Compound; Space group; System; Functional; Remark; top zone-centre optical mode [1/cm]; experimental value
BiFePbSrO6; F-43m, #216; -; PET-OMat-S (machine-learned potential); "not the ground state; without LO-TO splitting"; 656; -
Cu2SrTe2; I4/mmm, #139; -; r2SCAN; without LO-TO splitting; 142; -
c-BN; -; +2% strain along the [001] axis, no transverse cell relaxation; r2SCAN+D3(BJ); without LO-TO splitting; 1031; unstrained BN (zinc blende (cubic), F-43m): highest zone-centre phonon = 1056 cm⁻¹ (Raman scattering)
AsSeCl; P2_1/m, #11; -; r2SCAN+D3(BJ); without LO-TO splitting; 275; -
MgTe; Fm-3m; -; PBEsol; without LO-TO splitting; 158; MgTe (phase not stated): zone-centre TO phonon = 235 cm⁻¹ (300 K, Raman spectroscopy)
Ni3In; Pm-3m; +2% uniaxial strain along [110]; PBEsol; without LO-TO splitting; 256; -
HgSO4; Pmn21; -; PET-OMAD-S (machine-learned potential); without LO-TO splitting; 1099; -
CoNiGe4; R-3m; at 7.5 GPa; MACE-MPA-0 (machine-learned potential); without LO-TO splitting; 246; -
SrBaGe; F-43m, #216; keeping the BaSrSi lattice; PET-OMAD-S (machine-learned potential); without LO-TO splitting; 117; -
ScLiTe2; P3m1, #156; -; PBEsol; without LO-TO splitting; 337; -
PbSrSO6; P312, #149; -; SevenNet-l3i5+D3(BJ) (machine-learned potential); without LO-TO splitting; 670; -
Zn3CdSe3Te; P3m1, #156; -; PBEsol; without LO-TO splitting; 227; -
NiB; P63/mmc; -; LDA; without LO-TO splitting; 1016; -
SnPdLuLi; F-43m, #216; -; HSE06; without LO-TO splitting; 343; -
tetragonal NbYO4; I4_1/a, #88; under biaxial strain of +0.8% in the (001) plane; r2SCAN; without LO-TO splitting; 795; unstrained NbYO4 (M fergusonite (monoclinic), C2/c): highest zone-centre phonon = 832 cm⁻¹ (Raman-active modes only, Raman spectroscopy)
Pt4RhFe; Amm2, #38; -; PBEsol; without LO-TO splitting; 207; -
NiLaBaO4; I4mm, #107; -; MACE-MPA-0 (machine-learned potential); without LO-TO splitting; 463; -
GaInW2O8; Imm2, #44; at p = 3 GPa; r2SCAN; without LO-TO splitting; 787; -
Sn5SSe3Te; R3m, #160; keeping the Ge5SSe3Te lattice; PET-OMat-S (machine-learned potential); without LO-TO splitting; 230; -
AuCa2N; R3m, #160; -; PET-MAD-S 1.6 (machine-learned potential); without LO-TO splitting; 397; -
ZnIrCa2C; P4/mmm, #123; -; HSEsol; without LO-TO splitting; 787; -
InPd2Mn; Fm-3m, #225; at p = 5 GPa; r2SCAN; without LO-TO splitting; 198; -
NiO2F2; P-1; on the lattice of PdO2F2; rVV10; without LO-TO splitting; 1207; -
AlGaZnRu; F-43m, #216; -; HSE06; without LO-TO splitting; 274; -